Simulation summary

| compound | symmetry | case | theory | result | lab value |
|---|---|---|---|---|---|
| LaIr3 | R-3m | - | r2SCAN+rVV10 | cohesive energy 7.31 eV atom⁻¹ | - |
| As2 K3 S8 Sm1 | C2/c, #15 | - | AM05 | V/N 29 Å^3/atom | volume 27.49 Å³/atom (220 K, diffraction) |
| α-CsCl | Pm3̄m, #221 | - | rev-vdW-DF2 | enthalpy of formation -2.2 eV atom⁻¹ | formation enthalpy -443 kJ/mol, or -2.3 eV/atom (298 K) |
| Bi1 P2 S7 Tl2 | C2/c, #15 | - | HSE06, corrected for spin-orbit coupling | enthalpy of formation -0.4 eV atom⁻¹ | - |
| Ni | Fm-3m | - | HSEsol | Ni spin moment 0.94 μ_B | ordered moment 0.62 μB (for Ni, neutron scattering) |
| gamma-CuI | F4̄3m, #216 | geometry: r2SCAN-rVV10 | HLE17 | theoretical Eg (direct) 2.54 eV | band gap 2.95 eV (298 K) |
| BaV₂O₆·H₂O | P2₁2₁2₁, #19 | - | rVV10 | bulk modulus K 36 GPa | - |
| Au1 Se1 | C2/m, #12 | - | PET-OMATPES (a learned potential that was trained on r2SCAN), at its own relaxed structure and not DFT's | enthalpy of formation -0.1 eV atom⁻¹ | formation enthalpy -9.008 kJ/mol |
| cubic Laves phase HfCo₂ | - | - | optB88-vdW | enthalpy of formation -0.4 eV atom⁻¹ | formation enthalpy -118.2 kJ/mol (298 K, direct synthesis calorimetry) |
| Cr1 O4 Y1 | I4₁/amd, #141 | - | r2SCAN+rVV10 | lattice parameter along the a axis 7.088 Å; lattice constant c 6.233 Å | a = 7.089, c = 6.281 Å (zircon, 300 K, powder XRD) |
| In1 Nb1 O6 Sr2 | P2₁/c, #14 | - | revPBE | enthalpy of formation -2.4 eV atom⁻¹ | - |
| Ba1 O12 Sm2 Ti4 | Pm, #6 | - | LDA | lattice parameter along the a axis 12.037 Å; lattice parameter b 7.520 Å; lattice constant c 22.037 Å; β angle 90.33 degrees | - |